Simulation summary

SnO in #62; r2SCAN+rVV10; volume: 19.1 Å³/atom [experiment: SnO (P4/nmm): volume = 17.48 Å³/atom (diffraction)]
Fe9Al2In in P-3m1; LDA (VWN); magnetic moment: 1.69 μB/atom
ordered Sc$_{0.75}$Al$_{0.125}$Ga$_{0.125}$N in #5; PET-OMAD-S (machine-learned potential); lowest optical phonon at the zone centre (negative if imaginary): 135.5 cm⁻¹
Cu$_5$Ag$_4$Ti in #156; PET-OMat-S (machine-learned potential); shear modulus (Hill average): 26.83 GPa; Young's modulus (Hill average): 74.43 GPa; elastic constant C11: 146.2 GPa; elastic constant C12: 107.5 GPa; elastic constant C13: 76.80 GPa; elastic constant C33: 174.9 GPa
Ga$_3$Ir$_7$ in #12; HSE06; density of states within about 0.2 eV of the Fermi level: 0.507 states/eV per atom
Xe in #194, at 4.5 GPa; LDA; hole mass (harmonic mean over directions): 0.748 m_e
ZrSn$_2$S$_4$Te$_2$ in #164, at 4 GPa; r2SCAN+rVV10; lattice constant a: 3.720 Å; lattice constant c: 17.71 Å; density: 5.572 g/cm³; mean distance to the nearest neighbour: 2.643 Å; shortest distance from S to its first shell of neighbours: 2.573 Å; longest distance from S to its first shell of neighbours: 2.583 Å
CuLaSi in #129; PBEsol; volume: 20.2 Å³/atom [experiment: CuLaSi (P63/mmc): volume = 21.41 Å³/atom (diffraction)]
Rh$_4$Co$_4$W in #8, +2% biaxial strain in the (100) plane; HSE12 (remark: doubtful: the run may have ended in a false, metastable or unconverged electronic or spin state); magnetic moment: 1.06 μB/atom
V$_2$CaO$_6$ in #12, -0.5% uniaxial strain along [010]; r2SCAN; energy relative to the unstrained cell: 0.200 meV/atom; uniaxial stress, positive in tension: -0.801 GPa
WNb$_2$HfC$_3$ in #160, at 6 GPa; PBEsol; volume: 12.0 Å³/atom
Sn$_2$AuNiPd$_4$ in #47, on the lattice of Pd4NiCuSn2; HSE06; calculated band gap: 0.00 eV
SnGePb4 in P-3m1, at 2 GPa; r2SCAN; density of states within about 0.4 eV of the Fermi level: 0.234 states/eV per atom
Bi$_2$SnCd in #225; PBEsol+D3; density of states within about 0.2 eV of the Fermi level: 0.589 states/eV per atom; mean Fermi velocity: 8.495 10⁵ m/s
ZnAg$_2$SiO$_4$ in #82; r2SCAN; onset of strong absorption (10 per μm): 3.899 eV; reflectance at 589 nm: 11.65 %; refractive index at 589 nm: 2.023; extinction coefficient at 589 nm: 0.145; refractive index at 193 nm: 2.149; extinction coefficient at 193 nm: 0.544
InPd$_6$Ge in #139, on the lattice of Au6InGe; BEEF-vdW; density of states within about 0.2 eV of the Fermi level: 0.684 states/eV per atom